Simulation summary

| Compound | Symmetry | System | Theory | Remark | Result | expt. |
|---|---|---|---|---|---|---|
| LaSO | Cmce | - | DFT-PBE | - | volume 19.7 A^3/atom | volume 19.43 Å³/atom (diffraction) |
| WMoSe2Te2 | Pm | free-standing 2D crystal, 1-layer slab | DFT-PBEsol | - | calculated lowest direct bandgap 1.272 eV | - |
| W2Se3S | Cm | free-standing 2D crystal, 1-layer slab | DFT (LDA) | - | electron affinity (EA) 3.91 eV | - |
| Cd6SeSTe4 | P3 | - | DFT-r2SCAN | - | calculated E_gap 0.86 eV | - |
| α-LiGaO2 | R-3m | (11-20) surface, 7.3 Å film | DFT-PBEsol | - | electron affinity (EA) 3.38 eV | - |
| CuAlNCl | P3m1 | Zn substituting for Al, 11.1% Zn | DFT-PBE | - | unit-cell parameter a 3.260 Å; lattice parameter c 6.296 Å; avg. dopant–NN distance (3 neighbors) 2.009 Å; relative variation of the volume per atom 1.891 % | - |
| Pb6TeS2Se3 | Cm | - | DFT-r2SCAN | - | volume 30.6 A^3/atom | - |
| (010) CdZnTe2 surface | Cm | film 6.6 angstroms in thickness | DFT-r2SCAN | - | surface energy γ 0.30 J m⁻² | - |
| MnS | R-3m | neutral S vacancy, 28-atom cell | PBEsol+U | - | net magnetic moment of the simulation cell (spin only) 0.000 Bohr magnetons; largest single-site spin moment (m_max) 4.467 Bohr magnetons | - |
| Ta2V3Mn | R-3m | Va_Ta⁰ defect, 24-atom supercell, referenced to the pure elements | DFT-PBEsol | - | ΔE_f 5.99 eV | - |
| (100) lithium iron arsenide surface | P4/nmm | film 5.7 angstroms in thickness | DFT-PBEsol | - | electronic DOS in a window of about ±0.2 eV centered on the Fermi energy 0.722 states/eV per atom; spin polarisation near the Fermi level -24.84 %; largest single-site spin moment (m_max) 1.814 Bohr magnetons | - |
| La2Pt2O7 | Fd-3m | - | DFT-PBEsol | - | unit-cell parameter a 10.48 Å | - |
| ZnHgSTe | R3m | - | MACE-MPA-0 (machine-learned potential) | - | volume 28.3 A^3/atom | - |
| (010) Zr2CN surface | C2/m | film 8.2 angstroms in thickness | RPBE | - | electronic DOS in a window of about ±0.2 eV centered on the Fermi energy 0.305 states/eV per atom | - |
| In2AsSb | P3m1 | Cu_i⁰ defect, 36-atom supercell, referenced to the pure elements | DFT-r2SCAN | doubtful | ΔE_f 1.31 eV | - |
| (110) IrNiSi2 surface | Pmm2 | film 6.7 angstroms in thickness | DFT-PBEsol | - | mean nearest-neighbour distance 2.325 Å; height difference between the highest and lowest nuclei in the film 4.680 Å; minimum interatomic distance 2.245 Å | - |